Simulation summary

[GGA-PBEsol] Ti2MoRuN4 (P-6m2): energy of formation = -0.85 eV per atom
[DFT-LDA] YFeB (P4/nmm), +2% biaxial strain in the (001) plane (remark: doubtful): net moment = 0.00 μB per atom
[HSE] Fe8Co4GaGe3 (P-43m): density of states within about 0.4 eV of the Fermi level = 0.358 states/eV per atom, spin polarisation near the Fermi level = -31.32 %, largest spin moment on one atom = 3.182 μB
[B3LYP] Zn8Te3Se5 (Cm): computed smallest direct gap = 2.055 eV
[PET-OMat-S (machine-learned potential)] orthorhombic Bi2Se3 (Pnma), +0.75% uniaxial strain along [010]: volume = 30.4 Å³ per atom [measured: unstrained Bi2Se3 (Pnma): volume 28.11 Å³/atom (diffraction)]
[MACE-MPA-0 (machine-learned potential)] MgCu3S2Se2 (R3m): shear modulus (Hill average) = 16.64 GPa, Young's modulus (Hill average) = 45.78 GPa, elastic constant C11 = 84.99 GPa, elastic constant C12 = 54.47 GPa, elastic constant C13 = 41.64 GPa, elastic constant C33 = 107.1 GPa
[DFT-LDA] TiReCo4 (F-43m): density of states within about 0.2 eV of the Fermi level = 1.875 states/eV per atom, spin polarisation near the Fermi level = -11.66 %, largest spin moment on one atom = 0.549 μB
[PET-MAD-S 1.6+D3(BJ) (machine-learned potential)] La2S2HF (Pmma): volume = 18.6 Å³ per atom
[MACE-MPA-0+D3(BJ) (machine-learned potential)] XeF2 (I4/mmm), at 4 GPa: lowest optical phonon at the zone centre (negative if imaginary) = 181.6 cm⁻¹
[r2SCAN+rVV10] C8H18N2O4 (C2/m): energy of formation = -0.46 eV per atom
[r²SCAN] Ti3Ni2In3 (P-62m), on the lattice of Ti3Rh2In3: mean distance to the nearest neighbour = 2.729 Å, mean distance from the Ni site to its 11 nearest neighbours = 2.785 Å
[optB86b-vdW] FeIn4 (Im-3m): volume = 23.1 Å³ per atom